Calculated properties

rev-vdW-DF2 predicts that ZnPbTe2 (P-6m2) (remark: doubtful: the gap is so narrow that the bands may be crossed or inverted) has a calculated band gap of 0.08 eV.
PBE predicts that Sn2Ge5Si (P3m1) (+1.12% shear strain between [11-20] and [1-100]) has an energy relative to the unstrained cell of 0.297 meV/atom and a shear stress of 0.375 GPa.
PBEsol predicts that Ru3LaSiSb (P-6m2) has a lattice constant a of 5.743 Å, a lattice constant c of 3.794 Å, a density of 9.069 g/cm³, a mean distance to the nearest neighbour of 2.620 Å, a shortest distance from Si to its first shell of neighbours of 2.455 Å and a longest distance from Si to its first shell of neighbours of 2.455 Å.
PBE predicts that PtCs3O2 (P4_2/mnm) has a volume of 30.3 Å³/atom.
PBE gives Al3BAs4 (P-43m) (remark: without LO-TO splitting) a highest zone-center phonon of 509 cm-1.
PBE gives Mg3SSe2 (Imm2) a density of 2.849 g/cm³, a mean distance to the nearest neighbour of 2.511 Å, a lattice constant a of 4.165 Å, a lattice constant b of 12.50 Å, a lattice constant c of 5.885 Å and a mean distance from the Mg site to its 4 nearest neighbours of 2.552 Å.
PBE gives Bi2S2Te (I4_1md) a density of 5.567 g/cm³, a mean distance to the nearest neighbour of 2.689 Å, a lattice constant a of 7.091 Å, a lattice constant c of 14.47 Å and a mean distance from the Bi site to its 4 nearest neighbours of 2.850 Å.
PET-OMat-S (machine-learned potential) predicts that AlIn2P3 (P3m1) (+1% biaxial strain in the (11-20) plane) has a volume of 24.8 Å³/atom.
Measurements on unstrained Se (P3121) find a volume of 27.26 Å³/atom (diffraction). revPBE+D3(BJ) gives elemental selenium (P3_121) (-1.2% biaxial strain in the (0001) plane) a volume of 22.7 Å³/atom.
GLLB-SC predicts that magnesite (magnesium carbonate) has a calculated smallest direct gap of 8.915 eV.
Experiment gives BaTiO3 (P4mm) an electron mass of 6.5 m_e (n-type). revPBE predicts that tetragonal barium metatitanate (+3% biaxial strain in the (100) plane) has an electron effective mass of 0.67 m_e.
r2SCAN predicts that Al3InAs4 (P2/m) (at 2.5 GPa) has a longest distance from As to its first shell of neighbours of 2.797 Å and a change in volume of -2.759 %.
MACE-MPA-0 (machine-learned potential) gives HfAl2CaO6 (P4/mmm) a bulk modulus of 190 GPa.
When TiPd3 (Pm-3m) is measured, the volume is 13.94 Å³/atom (diffraction). PBEsol predicts that L12 TiPd3 (Pm-3m) has a volume of 14.4 Å³/atom.
PBEsol predicts that Mg2CdZnO4 (P3m1) (+1% biaxial strain in the (11-20) plane) has an energy relative to the unstrained cell of 1.341 meV/atom and a mean in-plane stress, positive in tension of 1.675 GPa.
PBEsol gives InAlGa2Y2N6 (P1) (P1 order with 43% unlike pairs) a calculated band gap of 2.03 eV.